NaSbS2 in C2/c, #15
functional: MACE-MPA-0 (machine-learned potential)
formation energy per atom: -0.70 eV atom⁻¹

YIn2Ga2P5 in Immm
functional: MACE-MPA-0 (machine-learned potential)
formation energy per atom: -0.26 eV atom⁻¹

gold barium bismuth antimonide Au8Ba2Bi3Sb in Pm, #6
functional: PBEsol
formation energy per atom: -0.29 eV atom⁻¹

SrNiPdSi in P-6m2
functional: PET-OMat-S (machine-learned potential)
formation energy per atom: -0.57 eV atom⁻¹

Pb4CdS4Se in R3m, #160
functional: LDA
remark: doubtful: it includes the strain energy of another functional's geometry
formation energy per atom: -0.70 eV atom⁻¹

tantalum niobium sulfide TaNbS5 in Pm, #6
functional: PBEsol
formation energy per atom: -0.66 eV atom⁻¹

indium gallium magnesium selenide InGaMgSe4 in R3m, #160
functional: PBEsol+D3
formation energy per atom: -0.69 eV atom⁻¹

cobalt titanium oxide Co2Ti3O8 in C2/m, #12
functional: r²SCAN
formation energy per atom: -2.62 eV atom⁻¹

CuAgCdSiSe2Te2 in Ama2
functional: WC
remark: doubtful: it includes the strain energy of another functional's geometry
formation energy per atom: -0.20 eV atom⁻¹

Al5PtNi2 intermetallic in I4/mmm, #139
functional: HSE06
formation energy per atom: -0.65 eV atom⁻¹

Pt2TiTeSe5 in Cm, #8
functional: MACE-MPA-0 (machine-learned potential)
remark: doubtful: it relaxed to a cell whose proportions differ from the given one's by over 8%
formation energy per atom: -0.56 eV atom⁻¹

RuPtPdNi5 intermetallic in P4/mmm, #123
functional: LDA
formation energy per atom: 0.06 eV atom⁻¹

TiPd2Co intermetallic in P4/mmm, #123
functional: PBEsol
formation energy per atom: -0.48 eV atom⁻¹

MnFe3 intermetallic in R-3m, #166
functional: LDA
remark: doubtful: it includes the strain energy of another functional's geometry
formation energy per atom: 0.07 eV atom⁻¹

Ba2RhAu intermetallic in R3m, #160
functional: TM
remark: doubtful: it includes the strain energy of another functional's geometry
formation energy per atom: -0.26 eV atom⁻¹

VCo2Ga intermetallic in Fm-3m, #225
functional: PET-OMat-S (machine-learned potential)
formation energy per atom: -0.31 eV atom⁻¹
experiment: formation enthalpy -113.6 kJ/mol (powder, 298 K, high-temperature direct synthesis calorimetry)